Simulation summary

Formula & Symmetry & System & Functional & Result & experiment \\
\hline
Nb2O5 & I4/mmm & at 2 GPa & DFT (r2SCAN) & unit cell dimension a 5.228 angstrom; lattice constant c 9.512 angstrom; ρ 3.396 g cm⁻³; mean nearest-neighbour (NN) spacing 1.899 angstrom & Nb2O5 (phase not stated) at ambient pressure: density 4.548 g/cm³ (293 K) \\
PtPd2NiGe4 & Pm, No. 6 & - & DFT (PBE) & unit cell dimension a 5.692 angstrom; unit cell dimension b 3.632 angstrom; lattice constant c 6.181 angstrom; ρ 9.839 g cm⁻³; mean nearest-neighbour (NN) spacing 2.469 angstrom; interaxial angle β in the conventional cell 90.03 degrees & - \\
BiSbTe3 & R3m, No. 160 & - & PBE+D3(BJ) & unit cell dimension a 4.330 angstrom; lattice constant c 30.05 angstrom; ρ 7.286 g cm⁻³; mean nearest-neighbour (NN) spacing 3.063 angstrom & - \\
Ga3AlO6 & Cm, No. 8 & - & DFT (PBE) & unit cell dimension a 12.31 angstrom; unit cell dimension b 3.040 angstrom; lattice constant c 5.838 angstrom; ρ 5.204 g cm⁻³; mean nearest-neighbour (NN) spacing 1.878 angstrom; interaxial angle β in the conventional cell 104.0 degrees & - \\
ScBiMn2O6 & R3, No. 146 & +3.6% [0001] uniaxial strain & DFT (PBEsol) & unit cell dimension a 5.287 angstrom; lattice constant c 14.33 angstrom; ρ 6.603 g cm⁻³; mean nearest-neighbour (NN) spacing 2.019 angstrom; d_min(Sc–first shell) 2.109 angstrom; longest Sc–neighbour distance in the first coordination sphere 2.165 angstrom & - \\
GeSiO4 & P-6m2 & - & DFT (PBE) & unit cell dimension a 5.463 angstrom; lattice constant c 8.919 angstrom; ρ 2.373 g cm⁻³; mean nearest-neighbour (NN) spacing 1.644 angstrom & - \\
Mg2La & Cmcm, No. 63 & - & DFT (r2SCAN) & unit cell dimension a 3.342 angstrom; unit cell dimension b 17.96 angstrom; lattice constant c 5.662 angstrom; ρ 3.666 g cm⁻³; mean nearest-neighbour (NN) spacing 3.319 angstrom; shortest interatomic distance involving Mg 3.308 angstrom & Mg2La (Fd-3m): density 3.677 g/cm³ \\
TaRu & P4/mmm & +2% biaxial strain in the (110) plane & DFT (PBEsol) & unit cell dimension a 3.015 angstrom; lattice constant c 3.458 angstrom; ρ 14.92 g cm⁻³; mean nearest-neighbour (NN) spacing 2.708 angstrom; d_min(Ru–first shell) 2.708 angstrom; longest Ru–neighbour distance in the first coordination sphere 3.458 angstrom & unstrained TaRu (L1_0, P4/mmm): density 14.83 g/cm³; unstrained TaRu (P4/mmm): a = 3.02, c = 3.37 Å (diffraction) \\